Q: What does DFT-r2SCAN give for SrTiH4 (R-3m)?
A: The lattice parameter a is 3.517 Å, the c-axis lattice parameter is 17.97 Å, the mass per unit volume is 3.611 g cm⁻³, the average nearest-neighbour interatomic distance is 2.012 Å, the shortest H–neighbor distance in the first coordination shell is 1.866 Å and the maximum first-shell bond length around hydrogen is 2.562 Å.

Task: estimate the DFT-r2SCAN result for LaY2Co2B2O3 (I4/mmm) (+1% biaxial strain parallel to (001)).
Answer: lattice parameter a 3.560 Å, c-axis lattice parameter 20.11 Å, mass per unit volume 6.569 g cm⁻³, average nearest-neighbour interatomic distance 2.064 Å, shortest Y–neighbor distance in the first coordination shell 2.554 Å and maximum first-shell bond length around yttrium 2.841 Å

Task: estimate the DFT-r2SCAN result for Rh3Zn2Sb (P-3m1).
Answer: lattice parameter a 4.347 Å, c-axis lattice parameter 5.329 Å, mass per unit volume 10.68 g cm⁻³ and average nearest-neighbour interatomic distance 2.594 Å

Q: What does r²SCAN+D3(BJ) give for C18H8N4Te2 (C2/m) (-1% biaxial strain in the (001) plane)?
A: The lattice parameter a is 10.94 Å, the unit-cell edge length b is 18.75 Å, the c-axis lattice parameter is 3.355 Å, the mass per unit volume is 2.602 g cm⁻³, the average nearest-neighbour interatomic distance is 1.272 Å and the shortest N–neighbor distance in the first coordination shell is 1.302 Å.

Task: estimate the DFT-r2SCAN result for Lu2NBi (P4/nmm) (at 2 GPa).
Answer: lattice parameter a 4.405 Å, c-axis lattice parameter 8.771 Å, mass per unit volume 11.18 g cm⁻³, average nearest-neighbour interatomic distance 2.429 Å, shortest N–neighbor distance in the first coordination shell 2.152 Å and maximum first-shell bond length around nitrogen 2.295 Å

Task: estimate the DFT-PBEsol result for V3Fe4 (I4/mmm) (-1% biaxial strain in the (001) plane) (remark: doubtful).
Answer: lattice parameter a 2.848 Å, c-axis lattice parameter 19.79 Å, mass per unit volume 7.780 g cm⁻³, average nearest-neighbour interatomic distance 2.434 Å, shortest Fe–neighbor distance in the first coordination shell 2.429 Å and maximum first-shell bond length around iron 2.930 Å

Task: estimate the DFT-PBEsol result for Hf2Rh3 (I4/mmm).
Answer: lattice parameter a 3.279 Å, c-axis lattice parameter 15.07 Å, mass per unit volume 13.64 g cm⁻³ and average nearest-neighbour interatomic distance 2.677 Å

Task: estimate the r²SCAN+D3(BJ) result for C13H10N4O5 (C2) (at 2 gigapascals).
Answer: lattice parameter a 19.73 Å, unit-cell edge length b 4.636 Å, c-axis lattice parameter 6.498 Å, mass per unit volume 1.802 g cm⁻³, average nearest-neighbour interatomic distance 1.146 Å and shortest O–neighbor distance in the first coordination shell 1.223 Å
When C13H10N4O5 (C2) is measured, a = 20.95, b = 4.712, c = 6.715 Å (single crystal, single-crystal X-ray diffraction, on the paper's own axes).

Q: What does DFT-r2SCAN give for CoAuSn (I4/mmm) (at 12 gigapascals)?
A: The lattice parameter a is 3.945 Å, the c-axis lattice parameter is 12.21 Å, the mass per unit volume is 13.09 g cm⁻³, the average nearest-neighbour interatomic distance is 2.610 Å, the shortest Au–neighbor distance in the first coordination shell is 2.605 Å and the maximum first-shell bond length around gold is 2.789 Å.

Task: estimate the DFT-r2SCAN result for zirconium silicon sulfide (ZrSiS) (P4/nmm) (-1% biaxial strain parallel to (110)).
Answer: lattice parameter a 3.546 Å, c-axis lattice parameter 8.025 Å, mass per unit volume 4.982 g cm⁻³, average nearest-neighbour interatomic distance 2.587 Å, shortest Si–neighbor distance in the first coordination shell 2.489 Å and maximum first-shell bond length around silicon 2.800 Å
Experiment gives unstrained ZrSiS (P4/nmm) a = 3.544, c = 8.055 Å (diffraction). Experiment gives unstrained ZrSiS (tetragonal, P4/nmm) a density of 4.91 g/cm³ (directly measured density).

Q: What does DFT-r2SCAN give for A15 Ti3Sb?
A: The lattice parameter a is 5.207 Å, the mass per unit volume is 6.242 g cm⁻³, the average nearest-neighbour interatomic distance is 2.680 Å, the shortest Ti–neighbor distance in the first coordination shell is 2.603 Å and the maximum first-shell bond length around titanium is 3.189 Å.
As measured, it has a = 5.219 Å (Cr3Si type (A15)).

Q: What does DFT-HSE06 give for Li4SnSiS6 (P1) (uniaxial strain ∥ [100]: +1.5%)?
A: The lattice parameter a is 6.584 Å, the unit-cell edge length b is 6.694 Å, the c-axis lattice parameter is 6.807 Å, the mass per unit volume is 2.429 g cm⁻³, the average nearest-neighbour interatomic distance is 2.262 Å and the shortest S–neighbor distance in the first coordination shell is 2.076 Å.

Q: What does DFT-PBEsol give for MnFe4Co4Ni (P4mm) (uniaxial strain ∥ [110]: +3%)?
A: The lattice parameter a is 2.471 Å, the c-axis lattice parameter is 17.39 Å, the mass per unit volume is 8.960 g cm⁻³, the average nearest-neighbour interatomic distance is 2.424 Å, the shortest Ni–neighbor distance in the first coordination shell is 2.442 Å and the maximum first-shell bond length around nickel is 2.523 Å.

Q: What does r²SCAN+D3(BJ) give for Ga5Al3Se5S3 (P3m1)?
A: The lattice parameter a is 3.681 Å, the c-axis lattice parameter is 31.93 Å, the mass per unit volume is 4.080 g cm⁻³, the average nearest-neighbour interatomic distance is 2.401 Å, the shortest Al–neighbor distance in the first coordination shell is 2.337 Å and the maximum first-shell bond length around aluminum is 2.572 Å.

Q: What does DFT-PBEsol give for IrCo4 (C2/m) (uniaxial strain ∥ [100]: -1.6%)?
A: The lattice parameter a is 8.188 Å, the unit-cell edge length b is 2.556 Å, the c-axis lattice parameter is 6.111 Å, the mass per unit volume is 12.83 g cm⁻³, the average nearest-neighbour interatomic distance is 2.437 Å and the shortest Co–neighbor distance in the first coordination shell is 2.422 Å.

Task: estimate the r²SCAN+rVV10 result for SnGeO2 (Pc) (-0.5% biaxial strain parallel to (010)).
Answer: lattice parameter a 4.869 Å, unit-cell edge length b 5.471 Å, c-axis lattice parameter 5.132 Å, mass per unit volume 5.428 g cm⁻³, average nearest-neighbour interatomic distance 1.960 Å and shortest Ge–neighbor distance in the first coordination shell 1.885 Å

Q: What does DFT-PBEsol give for CoNiPt2 (Pmmm) (ordered Pmmm structure with 50% unlike-atom pairs)?
A: The lattice parameter a is 2.664 Å, the unit-cell edge length b is 3.620 Å, the c-axis lattice parameter is 16.02 Å, the mass per unit volume is 16.37 g cm⁻³ and the average nearest-neighbour interatomic distance is 2.613 Å.

Task: estimate the r²SCAN+rVV10 result for NbSn2S3Se3 (R3) (at 4 gigapascals).
Answer: lattice parameter a 6.419 Å, c-axis lattice parameter 16.80 Å, mass per unit volume 5.514 g cm⁻³, average nearest-neighbour interatomic distance 2.517 Å, shortest Nb–neighbor distance in the first coordination shell 2.364 Å and maximum first-shell bond length around niobium 2.364 Å

Task: estimate the DFT-r2SCAN result for Fe2Pd8Ni (C2/m).
Answer: lattice parameter a 13.66 Å, unit-cell edge length b 3.929 Å, c-axis lattice parameter 6.105 Å, mass per unit volume 10.81 g cm⁻³, average nearest-neighbour interatomic distance 2.621 Å and lattice parameter β (conventional cell) 106.8 °

Q: What does DFT-r2SCAN give for distorted-rutile niobium dioxide (I4_1/a)?
A: The lattice parameter a is 13.72 Å, the c-axis lattice parameter is 5.992 Å, the mass per unit volume is 5.881 g cm⁻³ and the average nearest-neighbour interatomic distance is 1.954 Å.
In the lab, it shows a = 13.68, c = 5.97 Å (tetragonal) and a density of 5.9 g/cm³ (single crystal, 293 K).

Task: estimate the DFT-PBEsol result for MgCdCoAs2O8 (P1) (-0.8% biaxial strain in the (001) plane).
Answer: lattice parameter a 5.233 Å, unit-cell edge length b 5.236 Å, c-axis lattice parameter 6.809 Å, mass per unit volume 4.818 g cm⁻³, average nearest-neighbour interatomic distance 1.789 Å and shortest Mg–neighbor distance in the first coordination shell 1.966 Å

Task: estimate the r²SCAN+D3(BJ) result for zirconium ditelluride (ZrTe2) (R-3m).
Answer: lattice parameter a 3.986 Å, c-axis lattice parameter 20.91 Å, mass per unit volume 6.000 g cm⁻³ and average nearest-neighbour interatomic distance 2.904 Å
Experimentally, ZrTe2 (P-3m1) has a density of 6.38 g/cm³.

Task: estimate the DFT-HSE06 result for ZnMn2TiO6 (R3) (+1.5% biaxial strain in the (0001) plane).
Answer: lattice parameter a 5.102 Å, c-axis lattice parameter 13.90 Å, mass per unit volume 5.072 g cm⁻³, average nearest-neighbour interatomic distance 1.927 Å, shortest Mn–neighbor distance in the first coordination shell 1.894 Å and maximum first-shell bond length around manganese 2.287 Å

Q: What does r²SCAN+rVV10 give for AgCuSe6 (C2/m) (-1% biaxial strain parallel to (100))?
A: The lattice parameter a is 14.74 Å, the unit-cell edge length b is 3.720 Å, the c-axis lattice parameter is 7.150 Å, the mass per unit volume is 5.528 g cm⁻³, the average nearest-neighbour interatomic distance is 2.377 Å and the shortest Ag–neighbor distance in the first coordination shell is 2.636 Å.